First-principles data

r2SCAN+D3, with HSE06's ε∞ run on BaFeF4 in Cmc21 finished: static k value = 10.2
RPBE run on L12 NbRh₃ finished: unit cell dimension a = 3.913 Å; vs measured: a = 3.857 Å (diffraction)
BLYP run on KTP-type rubidium titanyl arsenate finished: volume per atom = 16.0 Å^3/atom; vs measured: volume 14.78 Å³/atom (10 K, diffraction)
DFT-PBEsol run on PtPb in P63/mmc finished: volume per atom = 21.9 Å^3/atom; vs measured: volume 21.49 Å³/atom (diffraction)
optB86b-vdW run on AlB2-type titanium diboride finished: unit cell dimension a = 3.027 Å, cell parameter along the c axis = 3.215 Å; vs measured: a = 3.028 Å (hexagonal)
vdW-DF3-opt2 run on orthorhombic lanthanum indate in Pnma finished: unit cell dimension a = 5.973 Å, length of lattice vector b = 8.244 Å, cell parameter along the c axis = 5.727 Å; vs measured: a = 5.94, b = 8.216, c = 5.723 Å (295 K, diffraction, on the paper's own axes)
PBEsol+U run on perovskite rubidium manganese fluoride in Pm3̄m (remark: of the electrons alone, at long wavelengths, on the crystal relaxed again in that) finished: refraction index = 1.57; vs measured: refractive index 1.483
r2SCAN0 run on Rb₂In₂(Te₄O₁₀)(TeO₃)₂ in P1̄ finished: unit cell dimension a = 5.778 Å, length of lattice vector b = 7.627 Å, cell parameter along the c axis = 11.165 Å, lattice angle α = 79.13 degrees, β = 89.45 degrees, unit-cell parameter γ = 71.68 degrees